According to SCAN+rVV10, ZrIn2Ga (I4/mmm) has a volume of 20.2 Å³/atom.

At the HSE06 level, MgY3N (Pm-3m) ((001) plane strained biaxially by -3%) (remark: without LO-TO splitting) shows a highest zone-center phonon frequency of 368 cm-1.

According to PET-OMAD-S (machine-learned potential), wurtzite AlSb (P63mc) has a volume of 29.1 Å³/atom. When AlSb (F-43m) is measured, the volume is 28.86 Å³/atom (diffraction).

According to r2SCAN, BaMg3La2 (P4/mmm) (-3% uniaxial strain along [110]) has a mean transverse strain of 0.671 %.

At the r2SCAN+D3(BJ)-ATM+SOC level, NbRuMo4 (Cmm2) shows a density of states within about 0.2 eV of the Fermi level of 0.938 states/eV per atom.

According to PBEsol, TiRuAl2 (P4/mmm) has a bulk modulus of 150 GPa.

At the HSE06 level, Ca3WO6 (C2/m) (-1.5% uniaxial strain along [100]) shows a calculated band gap of 4.63 eV. In the lab, unstrained Ca3WO6 (P21/c) shows a band gap of 3.6 eV (powder, diffuse reflectance).

According to LDA, Y2Se3 (Fddd) has a calculated smallest direct gap of 1.225 eV.

At the vdW-DF2 level, strontium pyrovanadate (Sr2V2O7) (C2/m) (remark: doubtful) shows a mean electron effective mass of 2.53 m_e.

At the PBEsol level, Na2H4O2BrI (Pmm2) shows a formation energy of -1.27 eV/atom.

According to PBEsol, Ti2Ga (Immm) has a volume of 15.7 Å³/atom. When Ti2Ga (P63/mmc) is measured, the volume is 16.15 Å³/atom (diffraction).

According to vdW-DF-cx+U, LiFeZr2O6 (R3) (remark: doubtful) has a hole mass (harmonic mean over directions) of 2.080 m_e.

At the r2SCAN-L level, CsTiO6Cl (P312) ((0001) plane strained biaxially by -2.4%) shows a volume of 15.0 Å³/atom.

According to HSE06+D3, NaAlP2Se4S2 (P1) has a volume of 23.5 Å³/atom.

According to r2SCAN+D3(BJ), WSeTe (Pm) has a lattice constant a of 5.895 Å, a lattice constant b of 3.413 Å, a lattice constant c of 7.202 Å, a density of 9.204 g/cm³, a mean distance to the nearest neighbour of 2.592 Å and a mean distance from Se to its 3 nearest neighbours of 2.535 Å.

According to LDA, RhNiP (F-43m) has a density of states within about 0.2 eV of the Fermi level of 0.506 states/eV per atom and a mean Fermi velocity of 4.673 10⁵ m/s.

At the r2SCAN-L level, ScCu2 (P6/mmm) shows a density of states within about 0.2 eV of the Fermi level of 0.722 states/eV per atom and a mean Fermi velocity of 4.544 10⁵ m/s.

At the optB88-vdW level, SrNi2As2 (I4/mmm) (+3% biaxial strain in the (100) plane) shows a volume of 19.3 Å³/atom.

At the rVV10 level, ordered YAl0.5In0.5I4 (P-1) shows a lowest optical phonon at the zone centre (negative if imaginary) of 21.81 cm⁻¹.

At the PET-OMAD-S (machine-learned potential) level, Ru2AlSn (P4/mmm) shows a volume of 14.7 Å³/atom.

According to r2SCAN, SrCaNBr (P-3m1) (on the lattice of SrCaNI) has a lowest optical phonon at the zone centre (negative if imaginary) of 36.38 cm⁻¹, a mean electronic relative permittivity of 4.439, a long-wavelength refractive index (mean over directions) of 2.107 and a birefringence (extraordinary less ordinary index) of -0.048.

According to PBEsol+DMFT, Sc3Ru2Tl (P4/mmm) has a largest lasting moment of a d shell in the paramagnet of 0.071 μB, a largest instantaneous moment of a d shell of 1.446 μB and a mass enhancement of the quasiparticles of 1.052.

According to BLYP, Y2Zn6Sn (P-3m1) has a density of states within about 0.2 eV of the Fermi level of 0.635 states/eV per atom.

According to PBEsol, HfSiC2 (P3m1) has a volume of 13.0 Å³/atom.